First-principles data

Formula & Symmetry & Case & expt. & Theory & Remark & Result \\
\hline
FeRu$_{3}$ & P6$_{3}$/mmc & - & - & PBEsol+DMFT at 600 K with a fixed double counting & - & proportion of states on the magnetic ions at the poorer edge of the DMFT band gap, defined as 0 if the gap is absent or set by a broad band 0.00 % \\
Ce$_{2}$MnSe$_{4}$ (111) surface & P2$_{1}$ & - & - & DFT (r2SCAN) & - & surface energy γ 0.49 J/m2 \\
K$_{3}$As & P6$_{3}$/mmc & - & - & r2SCAN+rVV10 & - & modulus of elasticity in shear 8 GPa; Young's modulus (Y) 20 GPa \\
ZrNO$_{4}$ & P$\bar{1}$ & - & - & r2SCAN+rVV10 & - & calculated band gap E$_{g}$ 2.21 eV \\
Cu$_{3}$VO$_{5}$ & P$\bar{1}$ & - & - & r2SCAN+U & the magnetic order is undecided & magnetic moment per atom 0.00 μB/atom \\
CsV$_{3}$Se$_{3}$ & P2$_{1}$/m & - & - & r2SCAN+rVV10 & - & formation energy -1.03 eV/atom \\
VPd$_{2}$Cu & Pmmm & - & - & DFT (r2SCAN) & - & magnetic moment per atom 0.00 μB/atom \\
LiMnMoO4F & Cc & - & - & r2SCAN+U & - & theoretical density 3.61 g cm⁻³; E$_{hull}$ (compound itself excluded from the hull) 39 meV/atom \\
Mn$_{3}$GaN & Pm$\bar{3}$m & - & - & DFT (r2SCAN) & - & modulus of elasticity in shear 68 GPa; Young's modulus (Y) 168 GPa \\
Y4CoSi2 & P21 & - & - & DFT (r2SCAN) & - & V/N 23.4 Å³ per atom \\
ZnAs2 & I41/amd & - & ZnAs2 (P21/c): density = 5.08 g/cm³ & r2SCAN+rVV10 & - & theoretical density 5.31 g cm⁻³; cohesive energy per atom 2.72 eV/atom; density of states at the Fermi level 0.25 per eV per atom \\
Sb$_{2}$Se$_{3}$ & P31m & - & Sb2Se3 (Pnma): band gap = 1.2 eV (300 K); Sb2Se3 (orthorhombic, Pnma): smallest direct gap = 1.17 eV (298 K) & hybrid DFT (HSE06) & - & calculated minimum direct band gap 1.38 eV; calculated band gap including spin-orbit coupling 1.18 eV \\
AlTaO4 & I41/a & - & AlTaO4 (C2/m): volume = 11.73 Å³/atom (diffraction) & DFT (PBEsol) & - & V/N 9.6 Å³ per atom \\
Rh$_{3}$SbTe$_{5}$ & Pnma & - & - & r2SCAN+rVV10 & - & theoretical density 8.31 g cm⁻³; E$_{hull}$ (compound itself excluded from the hull) 15 meV/atom; cohesive energy per atom 4.14 eV/atom; density of states at the Fermi level 0.33 per eV per atom \\
YC$_{3}$N$_{5}$ & P2$_{1}$/m & - & - & r2SCAN+rVV10 & - & V/N 14.5 Å³ per atom \\
W$_{2}$Mn & P4/nmm & - & - & DFT (r2SCAN) & - & formation energy 0.12 eV/atom \\
Mo2N & P63/mmc & - & Mo2N (phase not stated): formation enthalpy = -19.5 kcal/mol (298.15 K, combustion calorimetry) & r2SCAN+rVV10 & - & formation energy -0.40 eV/atom \\
Sn$_{2}$GeSi & P$\bar{1}$ & - & - & DFT (r2SCAN) & - & magnetic moment per atom 0.00 μB/atom \\
Fe4Co3Ni & Im-3m & (100) surface & - & DFT (PBEsol) & - & surface energy γ 2.79 J/m2 \\
NiTi$_{6}$N$_{7}$ (110) surface & I4/mmm & - & - & DFT (r2SCAN) & - & surface energy γ 1.43 J/m2 \\
Lu2SiBr2 & P-3m1 & - & - & r2SCAN+D4 & - & formation energy -1.50 eV/atom \\
ZnGe2(NH3)2(CH3)2SeS3 & P1 & - & - & G0W0@r2SCAN & - & smallest vertical quasi-particle gap at the G₀W₀ level with an r²SCAN reference 4.09 eV; energy of the minimum direct gap above E$_{g}$ in r²SCAN-based G₀W₀ 0.00 eV \\
ZnGeC & P21/c & - & - & DFT (r2SCAN) & - & V/N 16.2 Å³ per atom \\
Nb$_{4}$Si & P2$_{1}$/m & - & - & DFT (PBEsol) & - & magnetic moment per atom 0.00 μB/atom \\
Hg$_{2}$XeF$_{6}$ (131) surface & Cmce & - & - & DFT (r2SCAN) & - & ionisation energy 7.59 eV \\
BaCl$_{2}$ (001) surface & I4$_{1}$/amd & - & - & r2SCAN+rVV10 & - & surface energy γ 0.26 J/m2 \\
CrIr$_{2}$Ag & P4/mmm & - & - & DFT (r2SCAN) & - & theoretical density 15.52 g cm⁻³; E$_{hull}$ (compound itself excluded from the hull) 42 meV/atom; density of states at the Fermi level 0.71 per eV per atom \\
NO2 & P1 & (10-1) surface & - & r2SCAN+rVV10 & - & surface energy γ 0.17 J/m2 \\
rock-salt LaAs & - & - & bulk modulus = 92 GPa & DFT (r2SCAN) & - & bulk elastic modulus 70 GPa \\
tetragonal CsN$_{3}$ & I4/mcm & - & - & hybrid DFT (HSE06) & - & calculated band gap E$_{g}$ 5.49 eV \\
Zn$_{3}$Sb$_{2}$As$_{4}$ & Fd$\bar{3}$m & - & - & r2SCAN+rVV10 & - & magnetic moment per atom 0.00 μB/atom \\
LuMoO$_{3}$ & Pnma & - & - & DFT (r2SCAN) & - & maximum local magnetic moment 1.50 μ_B; μ$_{0M}$ 0.00 T; ferromagnetic stabilization energy relative to the lowest competing magnetic order -144 meV per magnetic atom \\